First-principles data

Fe3Pt2Ni3 (Pmmm), neutral Fe-on-Ni antisite (next to 4 Fe, 4 Ni and 4 Pt), 32-atom cell by DFT-PBEsol -> DOS within ~0.4 eV of EF 0.847 states/eV per atom, spin polarisation near the Fermi level -35.65 %, net spin magnetisation per cell 46.49 Bohr magnetons, maximum site-projected spin moment 2.935 Bohr magnetons
SrMgLaIn, (110) thin film, ~14 Å thick, outermost In replaced by Hg by hybrid DFT (HSE06) -> DOS within ~0.2 eV of EF 0.753 states/eV per atom
PdAuIn2, (110) thin film, ~12 Å thick, outermost In replaced by Cu by DFT-PBEsol (remark: doubtful) -> DOS within ~0.2 eV of EF 0.343 states/eV per atom
Rh2AgZn3 (Cmmm), (010) surface, 19.0 Å film by DFT-PBEsol -> specific surface energy 1.85 J/m2
Ir6NiGa5, (001) thin film, t_film ≈ 13 Å, surface ∥ parent {110}_cubic, outermost Ga → Al by DFT (r2SCAN) -> magnetic moment 0.16 μB per atom
YNiSi (I41md) by HSE03 -> DOS within ~0.4 eV of EF 0.547 states/eV per atom
Cd3Zn5S4Se4 (P3m1), Sb substituting for Se (site 1 of 4), 1 in 12 by DFT (r2SCAN) -> a 4.019 Å, length of lattice vector c 26.84 Å, average distance from the dopant site to its 4 nearest neighbors 2.569 Å, ΔV/V (per-atom volumes) 0.986 %
LaCN2F (Cmcm), (100) surface, film thickness 3.8 Å by hybrid DFT (HSE06) (remark: doubtful) -> electron affinity 2.62 eV
BaFe2Se4 (I4/m), (100) surface, film thickness 7.7 Å by DFT (r2SCAN) (remark: doubtful) -> specific surface energy -0.36 J/m2
Zr3Ti5N8 (R-3m) by PET-OMAD-S (machine-learned potential) -> ΔEf -1.93 eV/atom
U2SbN2 (I4/mmm) by PBEsol+D3(BJ)-ATM -> magnetic moment 0.60 μB per atom
β-HgS, Zr_Hg, on 1 of 16 sublattice sites by hybrid DFT (HSE06) -> theoretical max. energy gap near EF 0.532 eV, theoretical energy separation between the highest filled and lowest empty states 0.000 eV [observed: HgS (F-43m): optical gap 0.54 eV (film, absorption edge from transmission and reflection)]
angelellite (Fe4As2O11) (P-1), V_Fe (q = 0) (site 2 of 2), simulation box of 34 atoms by optB88-vdW (remark: not the ground state; doubtful: the moment doesn't fit the electron count, so bands are partly filled on this k-mesh) -> net spin magnetisation per cell 31.72 Bohr magnetons, maximum site-projected spin moment 3.976 Bohr magnetons
Ag3Cu4 (Cm), (010) surface, film thickness 5.5 Å by DFT-PBEsol -> electron work function 4.45 eV
RuIr2Co (I-4m2) by BLYP -> DOS within ~0.4 eV of EF 1.245 states/eV per atom
SrScAgSSe2 (Cmcm), V_Se (q = 0), simulation box of 36 atoms by r2SCAN+D3(BJ) -> theoretical max. energy gap near EF 0.852 eV, theoretical energy separation between the highest filled and lowest empty states 0.852 eV
Na2LiRhH6 (Fm-3m) by DFT-PBEsol -> ⟨ε∞⟩ 4.297, zero-frequency electronic refractive index (directional average) 2.073, refractive index difference ne − no 0.000
WMoS3Se (P-3m1), I_Se, on 1 of 6 sublattice sites by r2SCAN+D3(BJ) -> substitutional energy 1.84 eV
Fe3Co2PtNi6 (P3m1) by DFT (r2SCAN) -> DOS within ~0.4 eV of EF 0.972 states/eV per atom, spin polarisation near the Fermi level -71.21 %, maximum site-projected spin moment 3.005 Bohr magnetons
Ti2AgAl3 (Amm2), V_Ag (q = 0), 36-site supercell, all Δμ = 0 relative to the elemental phases by DFT-PBEsol -> formation enthalpy 1.88 eV
Ca2CuF8 (C2/m) by DFT-PBEsol (remark: without LO-TO splitting) -> top zone-centre optical mode 684 cm^-1
Hf3Sc3Ru4Ga2 (I4/mmm) by hybrid DFT (HSE06) -> theoretical VBM–CBM gap 0.00 eV
Sc3In2AlN6 (P2/m), V_N (q = 0) (next to 2 In and 4 Sc), 24-site supercell, all Δμ = 0 relative to the elemental phases by DFT (r2SCAN) -> formation enthalpy 2.93 eV
PtCuPS2 (Cmc21), Ar_i (q = 0), 30-site supercell, all Δμ = 0 relative to the elemental phases by DFT-PBEsol -> formation enthalpy 4.88 eV